Calculated properties

Compound, Space group, System, Theory, V/N [A^3/atom], observed
vanadium monoxide, Cmcm, -, r2SCAN+U, 10, VO (Fm-3m): volume = 8.74 Å³/atom (diffraction)
Ru2CdO4, I4_1/amd, -, r2SCAN, 12, -
Hf5Rh2In4, Pbam, -, r2SCAN, 20, volume = 19.88 Å³/atom (diffraction)
AuKCsP, Ama2, -, r2SCAN, 32, -
CdAgLaCl6, P-3, -, r2SCAN+rVV10, 22, -
TaKRb2Se4, C2/c, -, r2SCAN, 38, -
caesium tetrafluoroborate, I4_1/amd, -, r2SCAN0, 17, CsBF4 (Pnma): volume = 18.14 Å³/atom (diffraction)
U2Fe3Rb2O10, P1, -, r2SCAN+U, 15, -
Ba2IrH5, P4/nmm, -, r2SCAN, 16, -
MnBi4Se7, C2/m, -, r2SCAN+rVV10, 27, -
In4NdTe5, R-3m, -, r2SCAN+rVV10, 32, -
W2ReB3, Cmcm, -, r2SCAN, 10, -
Cr3B4, Immm, -, r2SCAN, 8, volume = 8.20 Å³/atom (diffraction)
TaInSr2O6, C2/m, -, HSE06, 13, volume = 13.61 Å³/atom (diffraction)
FeMo5B2, I4/mcm, -, r2SCAN, 13, -
GaTlRh2, P6_3/mmc, -, r2SCAN, 17, -
IrTaGe, Pnma, -, PBE, 16, -
RbCa(OH)3, R3c, -, r2SCAN+rVV10, 12, -
Hf6RhAs2, P-62m, -, r2SCAN, 19, -
U5N4F, I4/m, spin-unpolarized, r2SCAN, 14, -
Th2Ti2Sn2O3, I4/mmm, -, r2SCAN, 18, -
RbLiMnO2, C2/m, -, r2SCAN, 14, -
Co2Fe2B3P, P2_1/m, -, r2SCAN, 9, -
Os4ReW2TaB2, P4/mbm, -, PBE, 14, -
ZnCu3PtGd, R3m, -, r2SCAN+rVV10, 15, -
EuPF7, Cm, -, r2SCAN+rVV10, 13, -
CdTl4O3, P3m1, -, r2SCAN, 23, -
CrB-type nickel monoboride, -, -, r2SCAN, 8, volume = 8.02 Å³/atom (diffraction)
HfGeBr6, R-3, -, HSE06+D3, 29, -
CrBaO2, Cmcm, -, r2SCAN+U, 17, -
PbLu2Te, R-3m, spin-unpolarized, r2SCAN, 29, -
Cs3Hg2MnCl9, R-3m, -, r2SCAN+U+rVV10, 29, -